{"formula": "Nb2TaK3O9", "sg": "P4mm", "case": "+1.5% shear strain between [110] and [001]", "xc": "PBEsol", "remark": "doubtful: the cells may differ in a second way, such as a distortion that only some of them made, so their differences needn't come from the stated change", "calculated band gap Eg [eV]": 1.91}
{"formula": "tantalum(V) oxide", "sg": "Pmm2", "case": "-1.2% uniaxial strain along [010]", "xc": "PBEsol", "mh* (harmonic average over directions) [m0]": 1.872, "energy relative to the unstrained structure [meV/atom]": 1.371, "axial stress under uniaxial loading (tensile positive) [GPa]": -3.021}
{"formula": "W3MoO12", "sg": "P4mm", "case": "-1% biaxial strain in the (001) plane", "xc": "PET-OMat-S (machine-learned potential)", "V/N [Å3/atom]": 14.2}
{"formula": "Zn6YLiP5", "sg": "I4mm", "xc": "PBE", "electronic density of states near the Fermi level (within about 0.4 eV) [states/eV per atom]": 0.206}
{"formula": "Bi2OTe2", "case": "freestanding sheet", "xc": "PBE+D3(BJ)", "electron affinity [eV]": 4.52}
{"formula": "MoTaS4", "sg": "P-3m1", "case": "+1.6% biaxial strain in the (10-10) plane", "xc": "PBE+D3(BJ)", "V/N [Å3/atom]": 18.5}
{"formula": "ordered W0.75Mo0.25Se1.25Te0.75", "sg": "Pm", "case": "+1.8% shear strain between [010] and [001]", "xc": "PBE", "remark": "doubtful", "average electron effective mass [m0]": 0.55}
{"formula": "SnZrBa2O6", "sg": "P4/mmm", "case": "-3% uniaxial strain along [001], other dimensions held", "xc": "PBEsol", "average nearest-neighbor distance ⟨dNN⟩ [Å]": 2.210, "d_min(Zr–first shell) [Å]": 2.027, "longest Zr–X distance (X = first-shell neighbor) [Å]": 2.087}
{"formula": "Ge2Bi2Te5", "sg": "R3m", "xc": "LDA", "V/N [Å3/atom]": 30.3}
{"formula": "Zn4PtMn3", "sg": "Cmmm", "case": "no spin", "xc": "PBE", "electronic density of states near the Fermi level (within about 0.4 eV) [states/eV per atom]": 1.126}
{"formula": "YAlO3", "sg": "P3m1", "case": "+2% biaxial strain in the (0001) plane", "xc": "PBEsol", "lattice parameter a [Å]": 3.382, "c-axis lattice parameter [Å]": 6.000, "D_calc [g/cc]": 4.578, "average nearest-neighbor distance ⟨dNN⟩ [Å]": 1.980, "d_min(Al–first shell) [Å]": 1.779, "longest Al–X distance (X = first-shell neighbor) [Å]": 1.960, "experimental value": "unstrained YAlO3 (orthorhombic perovskite, Pnma): density = 5.35 g/cm³"}
{"formula": "GaAl7As8", "sg": "P-4m2", "case": "+1% biaxial strain in the (001) plane", "xc": "PBEsol", "energy relative to the unstrained structure [meV/atom]": 1.506, "mean in-plane stress (negative in compression) [GPa]": 1.049}
{"formula": "shandite (Pb2Ni3S2)", "case": "+3% biaxial strain in the (0001) plane", "xc": "r2SCAN", "lattice parameter a [Å]": 5.795, "c-axis lattice parameter [Å]": 13.31, "D_calc [g/cc]": 8.425, "average nearest-neighbor distance ⟨dNN⟩ [Å]": 2.358, "d_min(S–first shell) [Å]": 2.166, "longest S–X distance (X = first-shell neighbor) [Å]": 2.166, "experimental value": "unstrained Pb2Ni3S2 (β, shandite, R-3m): a = 5.576, c = 13.658 Å (298 K, natural specimen, X-ray diffraction); unstrained Pb2Ni3S2 (shandite, R-3m): density = 8.72 g/cm³"}
{"formula": "tetragonal barium titanium oxide", "sg": "P4mm", "case": "-3.6% biaxial strain in the (001) plane, other dimensions held", "xc": "RPBE", "energy relative to the unstrained structure [meV/atom]": 41.89, "mean in-plane stress (negative in compression) [GPa]": -14.81}
{"formula": "chalcopyrite AGS", "sg": "I-42d", "xc": "PET-OMAD-S (machine-learned potential)", "formation energy [eV/atom]": -0.52, "experimental value": "formation enthalpy = -302.8 kJ/mol (298 K, EMF)"}
{"formula": "SiSe2", "sg": "C2", "xc": "r2SCAN", "average electron effective mass [m0]": 0.51}
{"formula": "SnSi2Ge3", "sg": "Cm", "case": "Cm order", "xc": "MACE-MPA-0 (machine-learned potential)", "isotropic shear modulus μ (Hill approximation) [GPa]": 29.86, "Young's modulus E in the Hill approximation [GPa]": 77.38, "highest zone-center phonon frequency of the computed cell [cm⁻¹]": 309.7, "relative energy E_rel (reference: Cc ordering) [meV/atom]": 7.603, "Poisson's ratio (Hill)": 0.296, "Vickers hardness HV from an empirical formula [GPa]": 4.509}
{"formula": "ScNbO4", "sg": "Cmmm", "case": "+1.5% uniaxial strain along [100]", "xc": "MACE-MPA-0 (machine-learned potential)", "V/N [Å3/atom]": 12.4}
{"formula": "sodium tetraiodoindate", "sg": "P3m1", "xc": "LDA", "V/N [Å3/atom]": 33.4, "experimental value": "NaInI4 (P21/c): volume = 42.34 Å³/atom (diffraction)"}
{"formula": "GaSBr", "sg": "Pmmn", "case": "-2.4% uniaxial strain along [010]", "xc": "revPBE+D3", "V/N [Å3/atom]": 23.2}
{"formula": "zirconium disulphide", "case": "freestanding sheet", "xc": "LDA", "electron affinity [eV]": 5.59}
{"formula": "CdPb3SeTe3", "sg": "Pmmm", "case": "-2.4% uniaxial strain along [010]", "xc": "PBE", "axial stress under uniaxial loading (tensile positive) [GPa]": -2.861}
{"formula": "Pb2HfNbS6", "sg": "Pmm2", "xc": "PET-OMat-S (machine-learned potential)", "V/N [Å3/atom]": 25.6}
{"formula": "AlGa2SbAs2", "sg": "Cm", "xc": "PET-OMat-S (machine-learned potential)", "incompressibility [GPa]": 56}
{"formula": "HfMg4N4", "sg": "P-43m", "xc": "PBE", "incompressibility [GPa]": 131}
{"formula": "MgZn4Se5", "sg": "R3m", "xc": "PBEsol", "average electron effective mass [m0]": 0.10}
{"formula": "PdPt", "sg": "Fd-3m", "xc": "LDA", "remark": "doubtful: it includes the strain energy of another functional's geometry", "relative energy E_rel (reference: R-3m ordering) [meV/atom]": 0.352}
{"formula": "ordered Ta0.5Nb0.5HfGe2", "sg": "Pmmm", "xc": "PET-OMat-S (machine-learned potential)", "isotropic shear modulus μ (Hill approximation) [GPa]": 39.68, "Young's modulus E in the Hill approximation [GPa]": 108.1}
{"formula": "α-CrSr2O4", "sg": "I4/mmm", "xc": "PBEsol", "electronic density of states near the Fermi level (within about 0.2 eV) [states/eV per atom]": 0.371, "spin polarization P close to the Fermi level [%]": 89.77, "largest atomic spin magnetic moment [μB]": 1.474}
{"formula": "Sn3N4", "sg": "I-43d", "xc": "PBE", "wavenumber of the lowest-lying optical phonon at the Brillouin zone centre (negative if imaginary) [cm⁻¹]": 76.18}
{"formula": "ordered Ge0.5Sn0.5O2", "sg": "P312", "xc": "LAK", "remark": "doubtful: it includes the strain energy of another functional's geometry", "formation energy [eV/atom]": -1.65}
{"formula": "Heusler InAu2Tm", "xc": "PBEsol", "formation energy [eV/atom]": -0.66}